Calculated properties

1. monoclinic NbAs2 (C2/m), (001)-plane biaxial strain: +2.4%: PBEsol calculated band gap 0.0 eV; vs measured: unstrained NbAs2 (C2/m): band gap 0 eV (a metal, no gap)
2. tetragonal WPtNi6 (P4/mmm): AM05 calculated band gap 0.0 eV
3. tetragonal Mg2Ge5ZnO8 (P4mm), fixed Mg2Sn5ZnO8 cell: rev-vdW-DF2 calculated band gap 0.0 eV
4. monoclinic AsO2 (C2/c): GW (G0W0@r2SCAN) calculated band gap 3.9 eV